First-principles data

Compound, Symmetry, Case, Functional, Remark, Result, measured
AlBeKTe3, C2/c, -, r2SCAN+rVV10, -, formation enthalpy -0.77 eV atom⁻¹, -
Ta5N6, P63/mcm, -, r2SCAN, -, V/N 11.0 Å3/atom, volume 10.92 Å³/atom (diffraction)
MgZnAlO5B, P2/m, (110) face, r2SCAN, may be polar, surface energy γ 2.02 J/m2, -
Ca13Cd4O17, P4/mmm, -, LAK, -, mass per unit volume 4.14 g/cm3, -
HgCu15LaSr39O64, C2, -, r2SCAN+U, -, magnetic moment 0.00 μ_B/atom, -
CoNiLi2O4, P-1, -, r2SCAN+U, -, calculated VBM–CBM gap 0.86 eV, -
ScOBr, Pnma, -, "a learned potential, on a structure that the potential relaxed and DFT didn't", -, "equilibrium volume V0 from ML force field relaxation only (no DFT relaxation) 20.93 Å3/atom; MLIP formation energy (MLIP-relaxed structure, no DFT relaxation) -3.069 eV atom⁻¹; MLP-predicted formation energy with respect to competing phases for a structure relaxed by the MLP only, without DFT 50 meV/atom", "ScOBr (Pmmn): volume 20.36 Å³/atom (293 K, diffraction)"
Ca6Sn13Te20, P4/mmm, (001) surface, r2SCAN+rVV10, -, surface energy γ 0.31 J/m2, -
Co2TcO7H3, P21/m, -, r2SCAN+U+rVV10, -, mass per unit volume 3.50 g/cm3; E_compound − E_competing phases 24 meV/atom, -
ZnMg4O5, I4/m, -, HSE06, or more, "smallest HSE06-calculated vertical energy difference between the electron band and the next band near the CB edge 3 eV; minimum direct CB1–CB2 splitting near the CBM (HSE06, up to 5 eV) 5.00 eV", -
ReMnCo2, Cmcm, -, r2SCAN, -, mass per unit volume 11.94 g/cm3; E_compound − E_competing phases 77 meV/atom; cohesive energy per atom 5.09 eV atom⁻¹; total DOS at the Fermi energy 0.54 per eV per atom, -
Ti3Hf7Sc6AsTe31, P3m1, (0001) face, r2SCAN, -, surface energy γ 0.07 J/m2, -